CsRbH2Cl4 (#97) by DFT (r2SCAN) -> elastic constant C44 5.34 GPa, Poisson's ratio (Hill average) 0.315, longitudinal speed of sound in a polycrystal 2.877 km/s, transverse speed of sound in a polycrystal 1.496 km/s, elastic Debye temperature 163.4 K
Y2NiAs2 (#194) by PET-OMat-S (machine-learned potential) -> elastic constant C44 58.34 GPa, Poisson's ratio (Hill average) 0.272, longitudinal speed of sound in a polycrystal 5.071 km/s, transverse speed of sound in a polycrystal 2.840 km/s, elastic Debye temperature 342.3 K
VMo4 (#166) by SevenNet-0 (machine-learned potential) -> elastic constant C44 30.16 GPa, Poisson's ratio (Hill average) 0.467, longitudinal speed of sound in a polycrystal 5.377 km/s, transverse speed of sound in a polycrystal 1.330 km/s, elastic Debye temperature 181.8 K
Fe6Co2PtNi (#99) by PET-OMat-S (machine-learned potential) -> elastic constant C44 108.2 GPa, Poisson's ratio (Hill average) 0.316
HfZr4C4N (#139) by MACE-MPA-0 (machine-learned potential) -> elastic constant C44 186.4 GPa, Poisson's ratio (Hill average) 0.213, longitudinal speed of sound in a polycrystal 8.210 km/s, transverse speed of sound in a polycrystal 4.955 km/s, elastic Debye temperature 696.1 K
K2AsOF5 (I4mm) by hybrid DFT (HSE06) -> elastic constant C44 8.79 GPa, Poisson's ratio (Hill average) 0.309, longitudinal speed of sound in a polycrystal 3.236 km/s, transverse speed of sound in a polycrystal 1.702 km/s, elastic Debye temperature 224.5 K
MgYAuAg (#216) by DFT (PBEsol) -> elastic constant C44 22.78 GPa, Poisson's ratio (Hill average) 0.387, longitudinal speed of sound in a polycrystal 3.621 km/s, transverse speed of sound in a polycrystal 1.556 km/s, elastic Debye temperature 192.4 K
Zn2SeTe (I-42d) by PET-OMat-S (machine-learned potential) -> elastic constant C44 32.84 GPa, Poisson's ratio (Hill average) 0.289, longitudinal speed of sound in a polycrystal 3.874 km/s, transverse speed of sound in a polycrystal 2.112 km/s, elastic Debye temperature 235.3 K
Li2IrSi3 (P63/mmc) by MACE-MPA-0 (machine-learned potential) -> elastic constant C44 51.63 GPa, Poisson's ratio (Hill average) 0.275, longitudinal speed of sound in a polycrystal 5.257 km/s, transverse speed of sound in a polycrystal 2.929 km/s, elastic Debye temperature 399.2 K; vs lab value: Debye temperature 486 K (polycrystal, calorimetric, T^3 term of normal-state heat capacity below 7 K)
Fe2HfF8 (#121) by PET-OMat-S (machine-learned potential) -> elastic constant C44 22.21 GPa, Poisson's ratio (Hill average) 0.370, longitudinal speed of sound in a polycrystal 5.166 km/s, transverse speed of sound in a polycrystal 2.346 km/s, elastic Debye temperature 341.8 K
BaPdSiGe2 (#107) by MACE-MPA-0 (machine-learned potential) -> elastic constant C44 36.92 GPa, Poisson's ratio (Hill average) 0.293, longitudinal speed of sound in a polycrystal 4.087 km/s, transverse speed of sound in a polycrystal 2.210 km/s, elastic Debye temperature 263.4 K
HfRhCuZn (#216) by DFT (PBEsol) -> elastic constant C44 52.62 GPa, Poisson's ratio (Hill average) 0.425